Calculated properties

compound & symmetry & case & functional & remark & result & measured \\
\hline
CoNi3S4 & P-43m & - & PET-OMat-S (machine-learned potential) & - & compression modulus 42 GPa & - \\
Mg2Fe3Ga & R-3m & - & LDA & - & E$_{form}$ 0.0 eV atom⁻¹ & - \\
SrPdPb$_{3}$ intermetallic & I4mm & - & r2SCAN+rVV10+SOC & - & volume 29 A^3/atom & - \\
Sn2GeC5 & Amm2 & - & r2SCAN & - & volume 12 A^3/atom & - \\
MoB4 & Immm & - & PBEsol & - & compression modulus 292 GPa & - \\
lead iron tantalum oxide Pb$_{2}$FeTaO$_{6}$ & P4/mmm & -2.4% isotropic strain within the (110) plane & OFR2 & not the ground state & optical reflectivity at a wavelength of 589 nm 23.07 %; real part of the complex refractive index at 589 nm 2.829; extinction coefficient at 589 nm 0.221; real part of the complex refractive index at 193 nm 1.998; extinction coefficient at 193 nm 1.883 & - \\
HfZr$_{2}$PdNi$_{3}$As$_{4}$ & Pm & - & r2SCAN & - & lattice parameter along the a axis 6.510 Å; lattice constant b 3.839 Å; cell parameter along the c axis 7.261 Å; density 8.633 g/cc; ⟨d$_{NN}$⟩ 2.473 Å; β (conventional cell) 91.34 deg & - \\
scandium gallium aluminum nitride Sc$_{3}$GaAl$_{2}$N$_{6}$ & Cm & +0.8% strain applied along the [001] axis & SCAN & - & theoretical energy band gap 2.7 eV & - \\
Cs$_{2}$PbF$_{2}$Cl$_{4}$ & I4/mmm & - & SCAN & doubtful & directional harmonic mean hole mass ⟨1/m$_{h}$*⟩⁻¹ 1.604 mₑ & - \\
BiNiO3 & R3c & - & r2SCAN & - & lattice parameter along the a axis 5.432 Å; cell parameter along the c axis 13.23 Å; density 9.304 g/cc; ⟨d$_{NN}$⟩ 2.018 Å; min. Ni–1NN distance 1.937 Å; d$_{max}$ from Ni to its first coordination shell 1.959 Å & - \\
Mn$_{5}$Ga$_{6}$ intermetallic & Immm & - & PBEsol & - & theoretical energy band gap 0.0 eV & - \\
Ge$_{4}$SPoTe$_{2}$ & Fmm2 & - & PET-MAD-S 1.6 (machine-learned potential) & - & lowest optical phonon frequency at Γ (imaginary shown as negative) -65.62 cm⁻¹ & - \\
niobium titanium tungsten carbide Nb$_{2}$TiWC$_{4}$ & P3m1 & - & LDA (VWN) & - & mean density of states in a window of roughly ±0.2 eV centred on E$_{F}$ 0.557 states/eV per atom & - \\
strontium scandium oxide Sr$_{3}$Sc$_{2}$O$_{6}$ & I4/mmm & - & rigid-ion Morse (force field) & - & compression modulus 106 GPa & - \\
PdNiCuIn intermetallic & Pmmm & - & PBEsol & - & mean density of states in a window of roughly ±0.2 eV centred on E$_{F}$ 0.310 states/eV per atom; average v$_{F}$ 4.898 10⁵ m/s & - \\
RuPtAl$_{2}$ intermetallic & P4/mmm & - & vdW-DF2 & - & mean density of states in a window of roughly ±0.2 eV centred on E$_{F}$ 0.215 states/eV per atom; average v$_{F}$ 6.469 10⁵ m/s; Hill-averaged shear modulus G$_{H}$ 79.80 GPa; aggregate Young's modulus Y (VRH) 206.9 GPa; stiffness matrix element C11 275.0 GPa; stiffness matrix element C12 112.0 GPa & - \\
platinum silicide Pt$_{3}$Si & C2/m & -1.5% isotropic strain within the (001) plane & r2SCAN & - & theoretical energy band gap 0.0 eV & - \\
Pd4CuIn5 & P3m1 & +1% biaxial strain in the (0001) plane & PBEsol & - & volume 18 A^3/atom & - \\
Li4Ba2SrCaP4 & C2/m & +0.75% uniaxial strain along [100] & PBEsol & - & directional harmonic mean hole mass ⟨1/m$_{h}$*⟩⁻¹ 0.222 mₑ; strain energy per atom 0.194 meV atom⁻¹; uniaxial stress (+ tensile, − compressive) 0.412 GPa & - \\
CdHg5S2Se4 & P1 & - & PBEsol & - & E$_{form}$ -0.3 eV atom⁻¹ & - \\
L21 TaCo$_{2}$Al & - & - & r2SCAN & - & mean density of states in a window of roughly ±0.2 eV centred on E$_{F}$ 0.195 states/eV per atom; average v$_{F}$ 4.909 10⁵ m/s; near-E$_{F}$ spin polarization 99.97 %; highest spin moment of any atom 1.214 μ_B & ordered moment = 0.75 μB (for Co) \\
Hf2Zr2NbS10 & P3m1 & at 1 GPa & OFR2 & - & mean density of states in a window of roughly ±0.4 eV centred on E$_{F}$ 0.208 states/eV per atom & - \\
UO3 & P6/mmm & - & rVV10 & - & volume 14 A^3/atom & UO3 (Pm-3m): volume = 18.06 Å³/atom (diffraction) \\
K$_{2}$CuC$_{2}$O$_{6}$ & Fdd2 & at p = 6 GPa & PBEsol & doubtful: the result may have an error that comes from the set-up or the analysis & directional harmonic mean hole mass ⟨1/m$_{h}$*⟩⁻¹ 5.050 mₑ & - \\